First-principles data

compound	space group	functional	remark	result	expt.
zinc selenide (110) with a tantalum overlayer	-	r2SCAN with HSE06 band edges	this method failed a lab check: a barrier's change between two contacts on one III–V crystal; this method failed a lab check: a barrier's change between two nitrides or other such compounds on Si or Ge	electron barrier 0.673 eV; hole barrier 1.62 eV	-
strontium orthotitanate (001) on top of Ba2ZrO4(001)	-	r2SCAN+rVV10	-	work of separation 0.587 J/m²; shortest distance across 2.65 Å; interface dipole 0.00208 eV	-
I4mm Pb2ZrTiO6(110) [perovskite (100)] on R-3m KYS2(10-14)	-	r2SCAN+rVV10	-	work of separation 1.57 J/m²; shortest distance across 2.40 Å; interface dipole -0.334 eV	-
AlGaN2(010) [wurtzite (10-10)] covered by aluminum fluoride (01-12)	-	r2SCAN+rVV10 with HSE06 band edges	-	valence offset (film less substrate) -4.67 eV; conduction offset (film less substrate) 1.69 eV	-
YZn(111) on top of cubic lanthanum(111)	-	r2SCAN+rVV10	-	work of separation 2.21 J/m²; shortest distance across 2.96 Å; contact potential 0.523 eV	-
Pnma YScO3(001) on Fd-3m Si(100), fit 3	-	r2SCAN+rVV10 with HSE06 band edges	-	valence offset (film less substrate) -3.72 eV; conduction offset (film less substrate) 1.46 eV	-
tetragonal molybdenum dioxide (101) on top of InGaO3(0001)	-	r2SCAN+rVV10	-	shortest distance across 1.80 Å; interface dipole -0.572 eV	-
lithium(110) on top of palladium diantimonide (100)	-	r2SCAN+rVV10	-	work of separation 1.76 J/m²; shortest distance across 2.55 Å; contact potential -1.37 eV	-
aluminum antimonide (001) with a nickel overlayer	-	r2SCAN with HSE06 band edges	this method failed a lab check: a barrier's change between two contacts on one III–V crystal; this method failed a lab check: a barrier's change between two nitrides or other such compounds on Si or Ge	electron barrier 0.976 eV; hole barrier 0.595 eV	-
monolayer titanium trisulfide on a niobium(110) electrode	-	r2SCAN+rVV10 with HSE06 band edges	the sheet didn't stay whole; this method failed a lab check: a barrier's change between two contacts, against spectra	electron barrier -0.0280 eV; hole barrier 1.14 eV	-
monolayer BiOCl on NbSe2	-	r2SCAN+rVV10	-	unrelaxed work of separation 0.230 J/m²; spacing 3.28 Å; work function of the contact 5.77 eV; change of vacuum level on adding the sheet -0.0468 eV	-
pentamolybdenum trisilicide (110) on top of SrMg2Bi2(0001)	-	r2SCAN+rVV10	-	shortest distance across 2.62 Å; interface dipole 1.12 eV	-
cubic gallium nitride (110) on top of barium fluoride (110)	-	r2SCAN+rVV10	-	work of separation 1.11 J/m²; shortest distance across 2.13 Å; interface dipole 3.42 eV	-
hafnium trisulfide (001) covered by nickel(100), lattice match 2	-	r2SCAN+rVV10 with HSE06 band edges	this method failed a lab check: a barrier's change between two metals on one substrate	electron barrier 0.247 eV; hole barrier 1.69 eV	-
I4mm BaSrTi2O6(100) [perovskite (110)] on Fm-3m SrF2(110)	-	r2SCAN+rVV10	-	work of separation 0.767 J/m²; shortest distance across 2.39 Å; interface dipole 1.37 eV	-
titanium aluminum carbide 312 (0001) on top of copper monotelluride (001)	-	r2SCAN+rVV10	-	work of separation 2.34 J/m²; shortest distance across 2.73 Å; contact potential 0.0128 eV	-
indium antimonide (110) on top of Bi2Al4O9(010)	-	r2SCAN+rVV10	-	work of separation 0.216 J/m²; shortest distance across 2.27 Å; interface dipole 0.540 eV	-
amorphous Ca0.6Zr0.4O1.4 on GaN	-	r2SCAN with hybrid band edges	a learned potential made the glass; this method failed a lab check: barrier for electrons	electron barrier 1.89 eV	-
Li2AuSn	F-43m	r²SCAN	-	volume 17.0 Å³ per atom	volume = 16.68 Å³/atom (diffraction)
monolayer zirconium disulfide on a molybdenum(100) electrode	-	r2SCAN+rVV10	the sheet didn't stay whole	unrelaxed work of separation 3.15 J/m²; spacing 1.50 Å; work function of the contact 3.92 eV; change of vacuum level on adding the sheet 1.39 eV	-
Fm-3m K2SiF6(111) on P-3m1 Ba5Nb4O15(0001)	-	r2SCAN+rVV10 with HSE06 band edges	-	valence offset (film less substrate) -2.93 eV; conduction offset (film less substrate) 3.17 eV	-
gallium nitride–a-P0.8La0.2O2.3 interface	-	r2SCAN with hybrid band edges	a learned potential made the glass	hole barrier 1.31 eV	-
Pa-3 CoS2(100) on I41/amd BaCu2O2(001)	-	r2SCAN+rVV10	-	shortest distance across 2.18 Å; interface dipole 1.53 eV	-
CaCu6Ge2	P4/mmm, tetragonal	r²SCAN	-	net moment 0.00 μB per atom	-
titanium silicon carbide (0001) on top of cubic tantalum nitride (100), lattice match 2	-	r2SCAN+rVV10	-	work of separation 3.82 J/m²; shortest distance across 2.02 Å; contact potential 1.74 eV	-
Al0.6875Ga0.3125P0.625Sb0.375/aluminum arsenide heterojunction, coherently strained to (110)-oriented Al0.6875Ga0.3125P0.625Sb0.375	-	HSE06 + spin-orbit coupling	-	hole barrier from the first layer into the second 0.501 eV; calculated first layer's gap 1.47 eV; calculated second layer's gap 1.96 eV	-
hexagonal molybdenum ditelluride (0001) on top of calcium fluoride (111)	-	r2SCAN+rVV10	-	work of separation 0.260 J/m²; shortest distance across 3.22 Å; interface dipole 0.180 eV	-
LuMg(100) on top of Sc4C3(100), lattice match 2	-	r2SCAN+rVV10	-	shortest distance across 2.33 Å	-
1L-CdPSe3/1L-tin diselenide	-	r2SCAN+rVV10 with HSE06 band edges	this method failed a lab check: barrier for holes	hole barrier from the lower sheet into the upper -0.262 eV	-
BaMg5Sb4	P-3m1	r²SCAN	-	net moment 0.00 μB per atom	-
1L-indium oxybromide/1L-gallium germanium telluride	-	r2SCAN+rVV10	-	binding energy 10.8 meV/Å²; spacing 3.65 Å; interface dipole 0.0711 eV	-
titanium carbide (100) on top of Bi4Se3(0001)	-	r2SCAN+rVV10	-	work of separation 0.568 J/m²; shortest distance across 2.66 Å; contact potential 0.170 eV	-